DFT results

compound	symmetry	case	functional	remark	result	experiment
GeO₄Si	Cmmm, no. 65	-0.8% biaxial strain in the (001) plane	PBE	-	volume per atom 9 Å³/atom	-
Se₄TiZr	P-4m2, no. 115	-	PBE	-	volume per atom 23 Å³/atom	Se4TiZr (P2/m): volume = 23.13 Å³/atom (diffraction)
AgHF2	R-3m	-	r2SCAN+D4	-	me* 0.57 m_0	-
SrZrO3	Cmcm	-	PBE	-	calculated energy band gap 3.6 eV	-
hexagonal NW	P-6m2, no. 187	-	PBEsol+SOC	-	DOS within ~0.2 eV of EF 0.513 states/eV per atom; Fermi velocity averaged over the Fermi surface 6.793 10⁵ m/s	-
AgAuPd₂Sb₂	P3m1, no. 156	-	MACE-MPA-0 (machine-learned potential)	-	heat of formation -0.2 eV/atom	-
CsCl-type MgPd	Pm-3m	-	optB88-vdW	doubtful	Fermi velocity averaged over the Fermi surface 6.461 10⁵ m/s	-
KRbSn2O3	R-3m	+1.6% biaxial strain in the (0001) plane, other dimensions held	LDA	doubtful	mean clamped-ion dielectric constant 5.468	-
8H-SZn	P6₃mc, no. 186	-	PBE	-	me* 0.17 m_0	SZn (phase not stated): electron mass = 0.28 m_e (300 K)
Ca₂ClSb	P3m1, no. 156	-	PBEsol	without LO-TO splitting	ω_max(Γ) 238 cm^-1	-
NbSSe	-	sheet, -3% biaxial strain in its plane	AM05	-	DOS within ~0.2 eV of EF 0.886 states/eV per atom; strain energy per atom 26.84 meV/atom; average in-plane stress (tensile positive) -4.655 N/m	-
rock-salt BrNa	Fm-3m, no. 225	-	AM05	-	hole conductivity effective mass (directional harmonic mean) 1.035 m_0	-
WMo2S6	-	sheet, +1.6% biaxial strain in its plane	HSE06@PBE	-	ionization potential (IP) 6.0 eV	-
Sc2GaAlN4	P3m1	-3% biaxial strain in the (0001) plane	PBEsol	-	unit-cell edge length a 3.218 angstrom; unit cell dimension c 10.79 angstrom; theoretical density 4.165 g/cc; ⟨dNN⟩ 1.958 angstrom; distance from gallium to the closest atom in its first coordination shell 1.962 angstrom; longest Ga bond length in the first coordination shell 1.965 angstrom	-
HfO₄Zr	Pc, no. 7	-1.5% biaxial strain in the (001) plane, other dimensions held	r2SCAN	-	⟨dNN⟩ 2.047 angstrom; distance from oxygen to the closest atom in its first coordination shell 2.008 angstrom; longest O bond length in the first coordination shell 2.240 angstrom	-
Al₂GaInP₄	R3m, no. 160	-0.75% biaxial strain in the (10-10) plane	PBEsol	-	volume per atom 21 Å³/atom	-